Simulation summary

When Al3Ga2YN6 (P3m1, trigonal) is calculated with DFT (PBE), the static dielectric constant ε_0 is 11.3.

We ran DFT (PBEsol) on ordered Mg0.25Cd0.5Zn0.25Se (Amm2, orthorhombic) (-1.2% [100] uniaxial strain) (remark: doubtful) and found that its static dielectric constant ε_0 is 10.0.

We ran DFT (PBEsol) on corundum-type Ga2O3 ((0001) plane strained biaxially by +1.2%) and found that its static dielectric constant ε_0 is 15.8. Experiment gives Ga2O3 (alpha, corundum, R-3c) a static permittivity of 18.01 (film, along c, 300 K, infrared ellipsometry with LST relation).

We ran PBE+D3(BJ) on SnCdO2 (I4mm, tetragonal) (remark: doubtful) and found that its static dielectric constant ε_0 is 11.3.

When K2NiF4-type Ca2SiO4 (I4/mmm, tetragonal) ((110) plane strained biaxially by -1%) is calculated with DFT (PBEsol), the static dielectric constant ε_0 is 15.0.

When CaZn2P2 (P-3m1) (-1.5% biaxial strain in the (11-20) plane) is calculated with DFT (PBEsol) (remark: doubtful), the static dielectric constant ε_0 is 18.5.

When ordered Sc0.5In0.5N (R-3m, rhombohedral) (+3% [0001] uniaxial strain) is calculated with r2SCAN meta-GGA, the static dielectric constant ε_0 is 45.2.

We ran DFT (PBEsol) on HfZrO4 (I41/a) and found that its static dielectric constant ε_0 is 55.8. Measurements on Hf0.5Zr0.5O2 (alloy, mixed orthorhombic/tetragonal) find a static permittivity of 36 (298 K, 10 nm ALD film, oxygen-rich (10 s ozone dose), 1 kHz, zero bias, small-signal capacitance).